CsRbNa2Ti2O6 [Amm2] was studied in hybrid DFT (HSE06), where its D_calc equals 4.079 g/cm^3, its average nearest-neighbor distance ⟨dNN⟩ equals 2.106 Å, its lattice parameter a equals 5.572 Å, its lattice parameter b equals 5.961 Å, its c-axis length equals 11.18 Å and its Cs–neighbour distance averaged over the 22 closest atoms equals 3.413 Å.
Within hybrid DFT (HSE06), rocksalt indium monoselenide is found to have a cell volume per atom of 25.1 Å^3/atom.
MgCd3Te4 [C2/m] was studied in hybrid DFT (HSE06), where its cell volume per atom equals 28.1 Å^3/atom.
Within PET-OMat-S (machine-learned potential), chalcopyrite silver aluminium selenide [I-42d] is found to have a lowest zone-center optical phonon frequency (negative if imaginary) of 27.23 1/cm.
TiMo3B4 [Pmm2] was studied in PET-OMAD-S (machine-learned potential), where its lowest zone-center optical phonon frequency (negative if imaginary) equals 149.0 1/cm.
Pb4Se3Te [Pmmm] was studied in DFT (PBEsol), where its cell volume per atom equals 29.7 Å^3/atom.
Within hybrid DFT (HSE06), CaLaNi2Si4 [Amm2] ((100) plane strained biaxially by +1%) is found to have a cell volume per atom of 17.5 Å^3/atom.
Within DFT (PBEsol), LaY3Pd4O10 [Pm] ((001) plane strained biaxially by +2.4%) is found to have a strain-induced change in total energy of 9.725 meV/atom and a mean in-plane stress (negative in compression) of 4.875 GPa.
CsYSeTe [R3m] was studied in PET-MAD-S 1.6 (machine-learned potential), where its lowest zone-center optical phonon frequency (negative if imaginary) equals 54.12 1/cm, its direction-averaged lattice contribution to the thermal conductivity at 300 K equals 1.921 W/mK, its lattice thermal conductivity perpendicular to the c axis at 300 K equals 2.309 W/mK, its lattice thermal conductivity parallel to c (300 K) equals 1.144 W/mK and its directionally averaged lattice thermal conductivity at 300 K without isotope scattering equals 1.929 W/mK.
Within HSE12s, SbN2SeS [C2/m] is found to have a theoretical energy band gap of 0.00 eV.
Within DFT (r2SCAN), Cu2AlBSe4 [I-4] (+1.5% uniaxial strain along [001]) is found to have a strain-induced change in total energy of 0.972 meV/atom and a stress along the uniaxial loading direction (positive for tension) of 1.101 GPa.
Ca3Mg3Zn2 [P-62m] was studied in hybrid DFT (HSE06), where its density of states N(E) averaged over approximately EF ± 0.2 eV equals 0.573 states/eV per atom.
α-SnS [Pnma] (at 3 GPa) was studied in DFT (r2SCAN), where its distance from tin to the furthest atom in its first coordination sphere equals 2.638 Å and its relative change in volume ΔV/V0 equals -8.550 %.
Within DFT (r2SCAN), WN2 [Fd-3m] (+2.4% biaxial strain in the (001) plane) is found to have a cell volume per atom of 26.1 Å^3/atom. Experimentally, unstrained WN2 (R-3m) has a volume of 13.18 Å³/atom (diffraction).
CsAlSbH [R3m] (in the unit cell of RbAlSbH) was studied in DFT (PBEsol) (remark: without LO-TO splitting), where its highest phonon wavenumber at q = 0 (without LO–TO splitting) equals 1617 1/cm.
Within optB88-vdW, YCdCu [I4mm] (in the unit cell of YAgCu) is found to have a theoretical energy band gap of 0.00 eV.
Within MACE-MPA-0+D3(BJ) (machine-learned potential), GeBiTe2Se [C2] is found to have a bulk modulus of 29 GPa.
MnCo4Cd2In [Pmmm] was studied in SevenNet-l3i5 (machine-learned potential) (remark: doubtful: it relaxed to a cell whose proportions differ from the given one's by over 8%), where its GH equals 34.84 GPa, its isotropic Young's modulus in the Voigt–Reuss–Hill (VRH) scheme equals 95.30 GPa, its VRH Poisson's ratio equals 0.368, its speed of sound (longitudinal, polycrystalline) equals 4.323 km/s, its transverse sound velocity vt of the polycrystalline aggregate equals 1.977 km/s and its Debye temperature from elastic constants equals 270.9 K.
Within PET-OMat-S (machine-learned potential), Ti6AuAs2 [P-62m] is found to have a bulk modulus of 133 GPa.
Hf3SSe4Te [P3m1] (-1% uniaxial strain along [11-20]) was studied in rVV10, where its density of states N(E) averaged over approximately EF ± 0.2 eV equals 0.200 states/eV per atom, its strain-induced change in total energy equals 0.840 meV/atom and its stress along the uniaxial loading direction (positive for tension) equals -0.927 GPa.
Within DFT (PBEsol), AgZn2AlSeS3 [Cm] is found to have a speed of sound (longitudinal, polycrystalline) of 4.965 km/s, a transverse sound velocity vt of the polycrystalline aggregate of 2.463 km/s and a Debye temperature from elastic constants of 299.7 K.
Pd2InTi [P4/mmm] was studied in DFT (r2SCAN), where its cell volume per atom equals 16.7 Å^3/atom.
Within HSE06+BSE, CaHfSi2O7 [C2] is found to have a binding energy of the first direct exciton of 1.059 eV, an excitation energy of the lowest-lying bright excitonic state of 6.057 eV and a n at 589 nm including e–h interaction of 1.836.
Within r2SCAN+rVV10, Mn3Co4Zn [R-3m] is found to have a formation energy of -0.09 eV per atom.
AcCuTeO6 [P312] was studied in hybrid DFT (HSE06), where its largest single-site spin moment (m_max) equals 1.105 μB.
ZnIn2Se4 (zinc indium selenide) [Fd-3m] was studied in DFT (LDA), where its density of states N(E) averaged over approximately EF ± 0.4 eV equals 0.282 states/eV per atom.
MgHg2O3 [P3m1] was studied in DFT (PBEsol), where its formation energy equals -1.01 eV per atom.
hexagonal MnCoGe was studied in DFT (PBEsol), where its lowest zone-center optical phonon frequency (negative if imaginary) equals 98.76 1/cm.
Na2In2Se3Te [C2] was studied in DFT (r2SCAN), where its static k value equals 8.2.
YTeH [P63/mmc] was studied in optPBE-vdW, where its Debye temperature from elastic constants equals 357.9 K.
Within DFT (PBEsol), IrAlCu2 [P4mm] is found to have a formation energy of -0.30 eV per atom.
Within DFT (r2SCAN), CoMoF6 [R-3] (remark: not the ground state; doubtful: the run may have ended in a false, metastable or unconverged electronic or spin state) is found to have a theoretical energy band gap of 0.00 eV.